Computed values

Ag₂CuSn intermetallic in Pmn2₁, orthorhombic
functional: PBE
lattice parameter along the a axis: 4.724 angstrom
b-axis length: 5.094 angstrom
length of lattice vector c: 5.941 angstrom
D_calc: 9.246 g/cc
⟨dNN⟩: 2.866 angstrom
closest atom–atom distance: 2.851 angstrom

cadmium chloride (CdCl₂) in R3̄m, rhombohedral, freestanding sheet, 2 ML
functional: r2SCAN+D3(BJ)
electron effective mass: 0.41 mₑ

ScAlN2 in R-3m, (10-10) surface, 3.5 Å film
functional: PBE
remark: doubtful: it includes the strain energy of another functional's geometry
E_surf: 2.3 J/m^2

GeSb2Se2Te2 in R3m, sheet, 1 layer
functional: HSE06
remark: doubtful
ionisation energy: 4.9 eV

MoSSe in Cm, monoclinic, freestanding sheet, 2 ML
functional: LDA
directionally averaged hole effective mass (harmonic mean): 1.167 mₑ

ZrSiC₂ in R3m, rhombohedral, neutral interstitial O (Oᵢ), 28-atom supercell, elemental reference states
functional: LDA
remark: doubtful: it includes the strain energy of another functional's geometry
energy of formation: -3.2 eV

NiPdGeSi in P2₁/m, monoclinic
functional: PBEsol
lattice parameter along the a axis: 5.406 angstrom
b-axis length: 3.427 angstrom
length of lattice vector c: 5.997 angstrom

L10 CuAu
functional: revPBE
near-Fermi-level density of states (DOS, window half-width ≈ 0.4 eV): 0.286 states/eV per atom

cubic perovskite TiSrO₃, La-on-Sr substitution (LaSr), doped with 25% lanthanum
functional: PBEsol+U
remark: doubtful: the moment doesn't fit the electron count, so bands are partly filled on this k-mesh
cell spin magnetic moment: 0.689 μB
max. atomic spin moment ms: 0.170 μB

wurtzite MgTe in P6₃mc, hexagonal, (101̄0) face, 4.0 Å thick layer
functional: LDA
remark: doubtful: it includes the strain energy of another functional's geometry
E_surf: 0.3 J/m^2

Li2ClI in R-3m, (11-20) surface, 6.0 Å film
functional: PBE
CBM depth below vacuum: 2.3 eV

ZrSnTe4 in P2/m, sheet, 2 layers
functional: PBE+D3(BJ)
remark: doubtful
near-Fermi-level density of states (DOS, window half-width ≈ 0.2 eV): 0.350 states/eV per atom

BAlN₂ in Pmn2₁, orthorhombic, (100) face, 9.9 Å thick layer
functional: PBE0@PBE
calculated electronic band gap: 4.8 eV

fcc Mg, neutral interstitial N (Nᵢ), 27-atom supercell, elemental reference states
functional: r2SCAN+D3(BJ)
remark: doubtful: it includes the strain energy of another functional's geometry
energy of formation: -1.6 eV

BiSbTe₃, Pb-on-Sb substitution (PbSb) in a sheet, +3% in-plane biaxial strain, 14.3% Pb doping
functional: LDA
electron work function: 5.4 eV

Sb₄SeS₃I₄ in Pm, monoclinic
functional: r2SCAN+rVV10
calculated electronic band gap: 1.7 eV

AlIn2Ga3Sb6 in C222
functional: LDA
remark: doubtful: it includes the strain energy of another functional's geometry
formation enthalpy: 0.0 eV per atom

monoclinic NaOH in P21/m, (010) surface, 5.1 Å film
functional: PBEsol
CBM depth below vacuum: 1.7 eV

Zn4S3O in Pm-3m
functional: AM05
remark: doubtful
near-Fermi-level density of states (DOS, window half-width ≈ 0.4 eV): 0.083 states/eV per atom

brucite MgH₂O₂
functional: MACE-MPA-0+D3(BJ) (machine-learned potential)
formation enthalpy: -2.0 eV per atom
experiment: formation enthalpy = -924.3 kJ/mol, or -1.916 eV per atom (at 298 K)

Hf₃CN₂ in C2/c, monoclinic, O-on-N substitution (ON) (site 1 of 2), 1 out of 12
functional: PBE
remark: doubtful
substitution energy E_sub: -1.3 eV

sodium indium telluride (NaInTe₂) in I4/mcm, tetragonal, (101) face, 8.1 Å thick layer
functional: PBE
CBM depth below vacuum: 3.8 eV

ytterbium telluride (YbTe), (001)-oriented slab, thickness ≈ 12 Å, Cd substituted for the outermost Yb
functional: PBEsol
remark: doubtful
near-Fermi-level density of states (DOS, window half-width ≈ 0.2 eV): 4.702 states/eV per atom

Hf₃S₄Se₂ in C2/m, monoclinic, freestanding sheet, 2 ML
functional: PBE0@PBE
CBM depth below vacuum: 4.5 eV

hafnium tin selenide (Hf₃SnSe₈) in P3̄m1, trigonal
functional: PBEsol
near-Fermi-level density of states (DOS, window half-width ≈ 0.4 eV): 0.184 states/eV per atom

indium gallium aluminum oxide (In₂GaAlO₆) in P6̄m2, hexagonal, neutral vacancy on the O sublattice (VO) (next to 1 Ga and 3 In), 30-atom supercell, elemental reference states
functional: LDA
remark: doubtful: it includes the strain energy of another functional's geometry
energy of formation: 5.0 eV

hafnium zirconium platinum sulfide (HfZrPtS₆), neutral Hf-on-Pt antisite (HfPt) in a sheet, supercell size: 36 atoms
functional: PBE
CBM depth below vacuum: 5.2 eV

scandium indium nitride (ScInN₂) in R3̄m, rhombohedral, (101̄0) face, 3.8 Å thick layer
functional: PBEsol
CBM depth below vacuum: 4.0 eV

magnesium cadmium zinc oxide (Mg₂CdZnO₄) in P3m1, trigonal, (112̄0) face, 8.3 Å thick layer
functional: r2SCAN
CBM depth below vacuum: 3.7 eV

Ge₅Si₇ in R3, rhombohedral, P-on-Si substitution (PSi) (next to 2 Ge and 2 Si), doped with 7.14% phosphorus
functional: revPBE
calculated largest gap near EF: 0.253 eV
calculated E_LUMO − E_HOMO: 0.000 eV

A-type Y₂O₃ in P3̄m1, trigonal, (112̄0) face, 11.0 Å thick layer
functional: HSE06@PBE
ionisation energy: 5.5 eV

LiCo2 in P63/mmc, neutral Li-on-Co antisite (site 1 of 2), 36-atom cell, Li-rich
functional: PBEsol
energy of formation: 0.8 eV